Computed values

We ran MACE-MPA-0 (machine-learned potential) on intermetallic NiAg in R$\bar{3}$m and found that its volume is 14.5 Å³ per atom.

We ran DFT-LDA on ZrTiNbN3 in I4mm (-0.5% biaxial strain in the (001) plane) and found that its density of states within about 0.2 eV of the Fermi level is 0.428 states/eV per atom.

When Pt$_{5}$NiGe$_{2}$Si$_{2}$ in Cm ((001) in-plane biaxial strain of -1%) is calculated with SevenNet-l3i5 (machine-learned potential), the energy relative to the unstrained cell is 1.825 meV/atom and the mean in-plane stress, positive in tension is -1.938 GPa.

We ran HSE06@PBE on cadmium magnesium sulfide (CdMg$_{3}$S$_{4}$) in P3m1 and found that its computed smallest direct gap is 3.160 eV.

When GeSi$_{2}$O$_{6}$ in C222 (uniaxial strain ε = +1% along [010]) is calculated with HSE06@PBE, the computed smallest direct gap is 6.433 eV.

When intermetallic Mn$_{2}$Cu$_{3}$Ni$_{3}$ in P4mm is calculated with PET-OMat-S (machine-learned potential), the elastic constant C44 is 98.13 GPa.

When niobium vanadium arsenide (Nb$_{3}$V$_{3}$As$_{2}$) in R32 (uniaxial strain ε = +1.6% along [11$\bar{2}$0]) is calculated with r2SCAN meta-GGA (remark: doubtful), the density of states within about 0.2 eV of the Fermi level is 0.498 states/eV per atom.

When HfNb3O8 in Pmmm (+0.8% biaxial strain in the (001) plane) is calculated with DFT (PBE), the computed band gap is 0.00 eV.

We ran vdW-DF-cx on lithium lanthanum iodide (LiLaI$_{4}$) in Pmc2$_{1}$ (remark: doubtful: it includes the strain energy of another functional's geometry) and found that its energy of formation is -1.79 eV per atom.

When C14 HfFe2 in P63/mmc (at 15 GPa) is calculated with DFT (PBE), the net moment is 0.86 μB per atom. As measured, HfFe2 (Fd-3m) at ambient pressure has a saturation moment per atom of 1.12 μB (4.2 K, saturation magnetization).

When Zr$_{2}$CB in P4/mmm (same cell size and shape as Zr$_{2}$CN) is calculated with r2SCAN meta-GGA, the bulk modulus is 278 GPa.

When TaWCo6 in P4/mmm (-0.8% biaxial strain in the (001) plane) is calculated with r2SCAN meta-GGA, the lattice constant a is 3.552 Å, the lattice constant c is 7.216 Å, the density is 13.10 g/cm³, the mean distance to the nearest neighbour is 2.504 Å, the shortest distance from W to its first shell of neighbours is 2.501 Å and the longest distance from W to its first shell of neighbours is 2.512 Å.

When K$_{2}$SnGeCl$_{6}$ in P4/mmm (under 6 GPa pressure) is calculated with HSE06+D3(BJ), the computed band gap is 0.00 eV.

We ran LAK on Al$_{6}$N$_{5}$P in P3m1 and found that its density of states within about 0.4 eV of the Fermi level is 0.048 states/eV per atom.

When strontium iron cobalt oxide (Sr$_{2}$FeCoO$_{6}$) in Fm$\bar{3}$m is calculated with PET-OMat-S (machine-learned potential), the volume is 11.7 Å³ per atom.

When sodium lanthanum hafnium oxide (NaLaHf$_{2}$O$_{6}$) in Fm$\bar{3}$m is calculated with DFT-LDA (remark: doubtful), the hole mass (harmonic mean over directions) is 1.435 m_e.